Simulation summary

Calculations on tetragonal Li2BeO2 in I-42d with r²SCANh yield a theoretical min. direct gap of 7.41 eV, a volumetric mass density of 2.38 g/cm³ and a formation energy with respect to competing phases of -9 meV per atom.
With PBE, we obtain for LiGd2AuO6 in P21/c a total magnetic moment per atom of 0.00 μB/atom.
Calculations on BaCrCl4 in I4/mcm with r²SCAN+rVV10 yield a maximum local moment m_max of 3.39 μB, a magnetization of 0.00 T and a magnetic energy difference ΔE = E_other − E_FM (lowest-energy other order) of -8 meV per magnetic atom.
With PBE, we obtain for orthorhombic Bi2WO6 in Aea2 a volumetric mass density of 8.80 g/cm³, a formation energy with respect to competing phases of -32 meV per atom and a cohesion energy of 5.28 eV/atom. Experimentally, Bi2WO6 (Pca21) has a density of 9.5 g/cm³.
Calculations on tetragonal Cs2CrF5 in P4/mmm with r²SCAN+U yield a K_0 of 27 GPa.
With r2SCAN, we obtain for NbCrSi in P-62m a total magnetic moment per atom of 0.73 μB/atom.
With PBE, we obtain for tetragonal HoOBr in P4/nmm an average volume per atom of 23.1 Å3/atom.
With r2SCAN, we obtain for rhombohedral NaSn2As2 in R-3m an average volume per atom of 26.0 Å3/atom. When it is measured, the volume is 25.55 Å³/atom (diffraction).
With PBEsol+DMFT at 600 K with a fixed double counting, we obtain for tetragonal MnAu2 in I4/mmm (double counting: fixed, kelvin: 600) a magnetic-ion PDOS normalized to the total DOS at the poorer DMFT gap edge (0 when the gap is absent or determined by a wide band) of 0.0 %.
With r2SCAN, we obtain for orthorhombic LaCrSe3 in Pnma an average volume per atom of 22.8 Å3/atom.
Calculations on rhombohedral NaLi2Zn3P3 in R3m with HSE06 yield a theoretical band-gap energy of 1.88 eV.
Calculations on tetragonal MnH2 in P41212 with r2SCAN yield a maximum altermagnetic spin splitting of 0.08 eV, an average AM spin splitting of 0.008 eV and a stabilization energy of the best altermagnetic state over the best non-altermagnetic state of 29.7 meV per magnetic atom.
Calculations on trigonal LuCuSe2 in P3m1 with r²SCAN+D4 yield a total magnetic moment per atom of 0.00 μB/atom.
Calculations on orthorhombic BaF2 in Pnma with HSE06 yield a theoretical min. direct gap of 9.14 eV. As measured, BaF2 (Fm-3m) has a smallest direct gap of 11.0 eV (far-UV reflectance).
Calculations on orthorhombic CsOsWO6 in Imma with r²SCAN+rVV10 yield a volumetric mass density of 7.47 g/cm³, a formation energy with respect to competing phases of -13 meV per atom and a cohesion energy of 5.82 eV/atom.
Calculations on tetragonal AgCuHgI4 in I-4 with r²SCAN+rVV10, from the elastic constants yield a longitudinal elastic wave velocity of the polycrystalline aggregate of 2.25 km/s, a S-wave velocity V_S of the polycrystalline aggregate of 1.11 km/s and a Debye temperature (T_D) derived from the elastic tensor of 112 K.